Calculated properties

TaBaO3 (#221) was studied in SevenNet-0 (machine-learned potential), where its volume equals 14.2 Å³/atom.
Within r2SCAN, HfCaN2 (#141) is found to have a volume of 12.9 Å³/atom.
Within PBEsol, wurtzite-derived Zn2PN3 (-2.4% uniaxial strain along [100]) is found to have a volume of 10.3 Å³/atom.
Within r2SCAN, GaAuNa2F6 (#12) (+1% biaxial strain in the (100) plane) is found to have a volume of 14.2 Å³/atom.
Within LAK, SnAlTi4 (#187) is found to have a volume of 17.9 Å³/atom.
Within r2SCAN, rock-salt ZnO (#225) is found to have a volume of 9.7 Å³/atom. Experiment gives ZnO (P63mc) a volume of 11.90 Å³/atom (293 K, diffraction).
Within PBEsol, Fe2Nb2Sc2SiGe3 (#8) (-1.5% biaxial strain in the (100) plane) is found to have a volume of 15.2 Å³/atom.
FeRbO6I (#149) (at 5 GPa) was studied in PET-OMat-S (machine-learned potential), where its volume equals 15.1 Å³/atom.
Within PET-OMat-S (machine-learned potential), VMnFeMg (P4/nmm) is found to have a volume of 14.0 Å³/atom.
Pt2CoFe3 (#10) (-3.6% biaxial strain in the (010) plane) was studied in PBEsol, where its volume equals 12.2 Å³/atom.
Within PBEsol, VTa7 (#47) is found to have a volume of 17.1 Å³/atom.
Cu8Si (#139) was studied in PBEsol, where its volume equals 11.4 Å³/atom.
AlPd3Ni3Ti5 (#44) (at 3 GPa) was studied in PET-OMat-S (machine-learned potential), where its volume equals 14.1 Å³/atom.
Sb8O8Te3S (#123) was studied in PBEsol, where its volume equals 17.6 Å³/atom.
Within r²SCAN+D4, C8H8N2O2 (#15) (at 1.5 GPa) is found to have a volume of 8.2 Å³/atom. As measured, C8H8N2O2 (C2/c) at ambient pressure has a volume of 9.38 Å³/atom (133 K, diffraction).
Within PBEsol, AlCo4Ti5 (#123) (-3% biaxial strain in the (110) plane) is found to have a volume of 12.9 Å³/atom.
V4C2AsSe (P-6m2) was studied in PBEsol, where its volume equals 11.7 Å³/atom.
paramontroseite VO2 (#62) (-1% uniaxial strain along [001]) was studied in r2SCAN, where its volume equals 10.5 Å³/atom. In experiments on unstrained VO2 (Pnma), the volume is 11.21 Å³/atom (diffraction).
Within PBEsol, cubic FeBaO3 (#221) (-1.2% uniaxial strain along [001]) is found to have a volume of 11.8 Å³/atom. Experiment gives unstrained FeBaO3 (R3m) a volume of 13.08 Å³/atom (293 K, diffraction).
Within vdW-DF2, AgSb2F12 (P-1) is found to have a volume of 15.0 Å³/atom. In the lab, AgSb2F12 (P-1) shows a volume of 14.65 Å³/atom (diffraction).
Within HSE06, NaSrTiNbO6 (F-43m) is found to have a volume of 12.0 Å³/atom.
Within PBEsol, SnGa2Pd3Sr3 (#8) is found to have a volume of 22.7 Å³/atom.
V3PtB4 (Pmmm) (+1.5% biaxial strain in the (001) plane) was studied in r2SCAN, where its volume equals 9.6 Å³/atom.
Within LDA, Zn6SSe2Te3 (Pmm2) is found to have a volume of 23.9 Å³/atom.